Calculated properties

HSE06 run on PuSb (Pm-3m, No. 221) finished: mean density of states in a window of roughly ±0.2 eV centred on EF = 0.911 states/eV per atom, spin polarization around the Fermi energy = 4.36 %, largest on-site spin moment = 5.317 μB [lab value: PuSb (Fm-3m): ordered moment = 0.75 μB (single crystal, for Pu, neutron diffraction)]
HSE06 run on CuAl₈ (I4/mmm, No. 139), biaxially strained by +1% in the (001) plane finished: mean density of states in a window of roughly ±0.2 eV centred on EF = 0.293 states/eV per atom, elastic strain energy = 2.102 meV/atom, direction-averaged in-plane stress σip (positive for tension) = 2.098 GPa
rev-vdW-DF2 run on SnGeTe₃ (P-31m, No. 162), biaxially strained by -3% in the (0001) plane finished: mean density of states in a window of roughly ±0.2 eV centred on EF = 0.339 states/eV per atom, elastic strain energy = 11.51 meV/atom, direction-averaged in-plane stress σip (positive for tension) = -2.093 GPa
LDA run on BaPbBi₂ (Cmcm, No. 63) finished: mean density of states in a window of roughly ±0.2 eV centred on EF = 0.414 states/eV per atom
r2SCAN run on Co₂NiAgAl₄ (Pmm2, No. 25), same cell size and shape as Co₂NiCuAl₄ finished: mean density of states in a window of roughly ±0.2 eV centred on EF = 0.381 states/eV per atom, Voigt–Reuss–Hill shear modulus = 99.57 GPa, aggregate Young's modulus Y (VRH) = 259.6 GPa, VRH Poisson's ratio = 0.304, longitudinal acoustic velocity (polycrystalline average) = 7.144 km s⁻¹, polycrystalline transverse sound velocity = 3.792 km s⁻¹
r2SCAN+rVV10 run on Ta₂Au (C2/m, No. 12), same cell size and shape as V₂Au finished: mean density of states in a window of roughly ±0.2 eV centred on EF = 0.686 states/eV per atom
HISS+SOC run on Hf₂ZrVMn₂Si₄ (Cm, No. 8) finished: mean density of states in a window of roughly ±0.2 eV centred on EF = 0.313 states/eV per atom
LDA run on Ta4InGa (C2/m) finished: mean density of states in a window of roughly ±0.2 eV centred on EF = 0.827 states/eV per atom
BLYP run on Zr2WGe6 (C222) finished: mean density of states in a window of roughly ±0.2 eV centred on EF = 0.350 states/eV per atom
r2SCAN run on TaW₄Mo₄ (I4/mmm, No. 139) finished: mean density of states in a window of roughly ±0.2 eV centred on EF = 0.443 states/eV per atom, Voigt–Reuss–Hill shear modulus = 138.4 GPa, aggregate Young's modulus Y (VRH) = 357.7 GPa, C11 = 509.0 GPa, C12 = 175.5 GPa, C13 = 174.9 GPa
LDA run on ZnP₂ (R3m, No. 160) finished: mean density of states in a window of roughly ±0.2 eV centred on EF = 0.301 states/eV per atom, average Fermi velocity = 9.970 10⁵ m/s
PBEsol run on Li₈Sn (I4/mmm, No. 139) finished: mean density of states in a window of roughly ±0.2 eV centred on EF = 0.374 states/eV per atom, C11 = 40.89 GPa, C12 = 1.77 GPa, C13 = 9.45 GPa, C33 = 48.05 GPa, C44 = 12.62 GPa
BEEF-vdW run on Ni₃Sb₂ (Ibam, No. 72), same cell size and shape as Pd₃Sb₂ finished: mean density of states in a window of roughly ±0.2 eV centred on EF = 0.564 states/eV per atom
PBEsol run on TiMnAs (P-62m), spins parallel (remark: doubtful: the average over energy may be far from the value at the Fermi level itself, and can even change the other way) finished: mean density of states in a window of roughly ±0.2 eV centred on EF = 0.741 states/eV per atom
r2SCAN run on Co₃Pd (Pmmn, No. 59) finished: mean density of states in a window of roughly ±0.2 eV centred on EF = 0.543 states/eV per atom, spin polarization around the Fermi energy = -59.85 %, Voigt–Reuss–Hill shear modulus = 79.33 GPa, aggregate Young's modulus Y (VRH) = 210.9 GPa, largest on-site spin moment = 2.028 μB, VRH Poisson's ratio = 0.329
PBEsol run on Au₅In₂Sb₂ (P-3m1, No. 164) (remark: doubtful) finished: mean density of states in a window of roughly ±0.2 eV centred on EF = 0.391 states/eV per atom
PBEsol run on MoRuIrO₆ (P3m1, No. 156) finished: mean density of states in a window of roughly ±0.2 eV centred on EF = 0.290 states/eV per atom, spin polarization around the Fermi energy = -5.11 %, largest on-site spin moment = 1.080 μB
MS-PBEl run on Hf3ZrFe4 (P4/mmm), +1.12% shear strain between [110] and [001] finished: mean density of states in a window of roughly ±0.2 eV centred on EF = 0.178 states/eV per atom
LDA run on Pt₂Cu₃Al₅ (P4/mmm, No. 123), +3.6% strain applied along the [110] axis finished: mean density of states in a window of roughly ±0.2 eV centred on EF = 0.277 states/eV per atom
rVV10 run on WPtS₃Se (P3m1, No. 156) finished: mean density of states in a window of roughly ±0.2 eV centred on EF = 0.182 states/eV per atom, Voigt–Reuss–Hill shear modulus = 30.26 GPa, aggregate Young's modulus Y (VRH) = 75.46 GPa, C11 = 155.3 GPa, C12 = 38.86 GPa, C13 = 25.90 GPa
AM05 run on PdNi₃Au₃In₃ (P3m1, No. 156), biaxially strained by -0.8% in the (0001) plane finished: mean density of states in a window of roughly ±0.2 eV centred on EF = 0.533 states/eV per atom
PBEsol run on GeSiC (I-4m2, No. 119), biaxially strained by -1.5% in the (001) plane finished: mean density of states in a window of roughly ±0.2 eV centred on EF = 0.199 states/eV per atom, elastic strain energy = 4.411 meV/atom, direction-averaged in-plane stress σip (positive for tension) = -3.683 GPa
HSE06 run on Ca₃NbAu₄ (P4/mmm, No. 123) finished: mean density of states in a window of roughly ±0.2 eV centred on EF = 0.664 states/eV per atom, C11 = 82.45 GPa, C12 = 65.73 GPa, C13 = 52.98 GPa, C33 = 106.5 GPa, C44 = -3.35 GPa
LDA (VWN) run on Sn₂Te₃ (R-3m, No. 166) finished: mean density of states in a window of roughly ±0.2 eV centred on EF = 0.541 states/eV per atom